Simulation summary

Compound  Space group  Case  experiment  Theory  Remark  Volume [Å³/atom]
Sc$_4$AsSb$_2$Bi  P2/m, no. 10  -  -  r2SCAN  -  24.6
YRhAu$_2$  P4/mmm, no. 123  -  -  PET-OMAD-S (machine-learned potential)  -  17.5
Rb$_3$Sc$_2$AlSb$_3$H$_3$  R3, no. 146  -  -  r²SCAN+D3(BJ)-ATM  -  29.2
YCuMnGe$_2$  I-4m2, no. 119  uniaxially strained by +1.5% along [110]  -  MACE-MPA-0 (machine-learned potential)  -  17.6
Sr$_2$GeSe$_4$  Ama2, no. 40  -2.25% biaxial strain parallel to (001)  unstrained Sr2GeSe4 (Ama2): volume = 28.70 Å³/atom (diffraction)  PBEsol  -  27.4
CaCdAl$_4$  F-43m, no. 216  -  -  r2SCAN  -  20.3
WCuIrRh  F222, no. 22  -  -  HSE06  -  13.7
Pb$_2$HgSn$_2$S$_5$  R-3m, no. 166  -  -  r2SCAN  -  24.6
TiVGaAl  Pmmm, no. 47  -  -  TPSS  -  14.6
Y$_2$H$_2$Te$_3$Se  Pm, no. 6  -  -  PET-OMAD-S+D3(BJ) (machine-learned potential)  doubtful: it relaxed to a cell whose proportions differ from the given one's by over 8%  24.9
HfNi$_2$Si$_2$  I4/mmm, no. 139  -  -  PET-OMat-S (machine-learned potential)  -  13.5
Li4Ba2Ca2Sb3As  Cm  -  -  MACE-MPA-0 (machine-learned potential)  -  26.9
CV$_2$  P-3m1, no. 164  uniaxially strained by +3% along [0001]  unstrained CV2 (Pbcn): volume = 10.99 Å³/atom (diffraction)  AM05  -  10.8
chalcostibite CuSbS2  Pnma  -  volume = 20.69 Å³/atom (diffraction)  HSE06+D3(BJ)  -  19.7
AlYPd2  P4/mmm  -  -  PET-OMat-S (machine-learned potential)  -  17.9
MgSnO2  I4mm  -  -  MACE-MPA-0 (machine-learned potential)  -  17.5